Crystal  Symmetry  Case  Theory  Remark  Result  observed
hexagonal Sc3TlN2  P6_3/mmc, No. 194  -  DFT-r2SCAN  -  shear modulus 90 GPa; elastic modulus 219 GPa  -
orthorhombic AgY3S  Pnma, No. 62  neutral Ag vacancy, Ag-rich regime  DFT-r2SCAN  -  formation energy E_f 1.62 eV  -
Ga7Si8AsO28  P1  -  DFT-r2SCAN  -  E_form -2.49 eV/atom  -
rhombohedral In4C3  R-3m, No. 166  ISPIN = 1  DFT-r2SCAN  -  E_form 0.89 eV/atom  -
Ti6AlC4  Pmma  -  DFT-r2SCAN  -  crystal density 4.42 g/cm3; decomposition energy ΔEd (compound minus competing phases) 24 meV per atom; E_coh 6.52 eV/atom; DOS at EF 0.38 per eV per atom  -
trigonal Nb6Li3O11  P-3m1, No. 164  -  DFT-r2SCAN  the magnetic order is undecided  magnetization M 0.15 μB/atom  -
triclinic Ga7AgSi8O28  P1, No. 1  -  DFT-r2SCAN  -  crystal density 4.32 g/cm3; decomposition energy ΔEd (compound minus competing phases) 68 meV per atom; E_coh 5.60 eV/atom  -
SnTa2O6  C2/c  -  DFT-r2SCAN  -  volume per atom 13.0 Å³ per atom  SnTa2O6 (Cc): volume 12.85 Å³/atom (diffraction)
orthorhombic Ti2Si3  Fmmm, No. 69  -  RPBE  -  RPBE ΔE_ads(*H) -0.21 eV  -
Ba3FeN3  P63/m  (11-22) surface  DFT-r2SCAN  -  surface formation energy 0.59 J m⁻²  -
tetragonal dicopper sulfide (Cu2S)  P4_32_12, No. 96  (102)-oriented surface  the study of adsorption in HSE06+D4 (starting from r²SCAN's structures)  at this coverage  energy of adsorption of hydrogen from D4-corrected HSE06 1.06 eV  -
tetragonal BiSm2O2(001)  I4/mmm, No. 139  -  r²SCAN+rVV10  -  surface formation energy 1.22 J m⁻²  -